| Crystal | Symmetry | System | observed | Method | Remark | Result |
|---|---|---|---|---|---|---|
| HfSnI8 | P2 | - | - | PBE+D3(BJ) | - | average electron effective mass 1.12 m_e |
| PbAlS2F | P4/mmm | - | - | PBE+D3 | doubtful | minimum optical phonon frequency ω_min at the Γ point (imaginary modes negative) 25.03 1/cm |
| Ti2Ni2AlP | R3m | - | - | GW (G0W0@PBE) | doubtful: the step to a band edge, which was taken from another method's bands, may not hold here | computed minimum direct band gap 0.668 eV |
| LiCl | P63mc | -1.6% biaxial strain in the (0001) plane | LiCl (Fm-3m): highest zone-centre phonon = 201 cm⁻¹ (film, far-infrared transmission) | DFT (PBEsol) | without LO-TO splitting | highest Γ-point phonon frequency 395 1/cm |
| ZrMoN2 | P-3m1 | - | - | DFT (PBEsol) | - | ΔH_f -1.03 eV per atom |
| bismuth oxyselenide | I4/mmm | +3% [100]/[001] shear strain | - | HSE06 hybrid DFT | - | computed minimum direct band gap 1.992 eV |
| tetragonal hafnia | - | -1.2% (001) biaxial strain | unstrained HfO2 (amorphous): band gap = 5.7 eV (electron energy loss spectroscopy) | PW91 | - | computed E_gap 4.73 eV |
| NbSiC2 | P3m1 | - | - | PET-OMAD-S (machine-learned potential) | - | C44 32.27 GPa |
| Sr2FeTeO6 | Fm-3m | - | - | DFT (PBEsol) | - | largest atomic spin magnetic moment 3.631 μB |
| AlBN2 | P-6m2 | - | - | PBE+D3(BJ) | - | unit-cell edge length a 2.871 Å; calculated density 2.237 g/cm³; average nearest-neighbour interatomic distance 1.657 Å |
| CdHgSTe | P3m1 | - | - | DFT (PBE) | - | G_VRH 12.12 GPa; modulus of elasticity (Hill average) 32.96 GPa; C11 55.20 GPa; C12 32.70 GPa; C13 26.72 GPa; C33 71.38 GPa |
| manganese metagermanate ilmenite | - | - | - | DFT (PBE) | - | average electron effective mass 0.31 m_e |